Calculated properties

cubic strontium fluoride in Fm-3m / DFT (r2SCAN) / atomic volume 16.2 Å³ per atom [measured: volume = 15.54 Å³/atom (diffraction)]
MnMoGe2 in P21, +2% (001) biaxial strain / MACE-MPA-0 (machine-learned potential) / atomic volume 15.3 Å³ per atom
InGa4Al3N8 in Cm / SevenNet-0 (machine-learned potential) / atomic volume 11.8 Å³ per atom
WNbP2Br2 in P-6m2, +1.6% (0001) biaxial strain / rev-vdW-DF2 / atomic volume 19.7 Å³ per atom
SnGe2Te3 in P-3m1 / PET-OMat-S (machine-learned potential) / atomic volume 28.9 Å³ per atom
lanthanum manganite in R-3 / DFT (PBEsol) (remark: not the ground state) / atomic volume 11.6 Å³ per atom [measured: LaMnO3 (Pnma): volume = 12.14 Å³/atom (diffraction)]
RuIr in P-6m2, -2% (0001) biaxial strain / DFT (PBEsol) / atomic volume 13.3 Å³ per atom
CSi2O6 in C222 / DFT (PBEsol) / atomic volume 11.6 Å³ per atom